DFT results

[RPBE] ScAlN₂ (P4/mmm), uniaxially strained by +2% along [100], zero transverse strain: energy relative to the unstrained cell = 5.262 meV/atom, uniaxial stress, positive in tension = 8.293 GPa
[PET-MAD-S 1.6 (machine-learned potential)] G-phase Zr₆Co₇Al₁₆, -0.5% [001] uniaxial strain: volume = 14.8 Å³/atom
[r²SCAN] CdZnSSe (P3m1), (11-20) biaxial strain, ε_∥ = +3%, ε_⊥ = 0: mean distance to the nearest neighbour = 2.487 Å, shortest distance from Cd to its first shell of neighbours = 2.567 Å, longest distance from Cd to its first shell of neighbours = 2.712 Å
[PBE+D3] zinc blende GaN (F-43m): volume = 11.7 Å³/atom; vs expt.: GaN (P63mc): volume = 11.52 Å³/atom (diffraction)
[PBE] NiSi (Cmmm), cell parameters taken from TiSi: net magnetic moment = 0.00 μB/atom
[PBEsol] anatase-type SnO₂: lowest optical phonon at the zone centre (negative if imaginary) = 144.7 cm⁻¹
[PET-MAD-S 1.6 (machine-learned potential)] La2AlRuO6 (P4/mmm), at 1.5 GPa: volume = 11.5 Å³/atom
[GW (G₀W₀@PBE)] α-GeS, -1% [001] uniaxial strain (remark: doubtful: the k-points may have missed a band edge, or a crossing of bands): computed band gap = 1.34 eV; vs expt.: unstrained GeS (orthorhombic, Pnma): band gap = 1.65 eV (direct)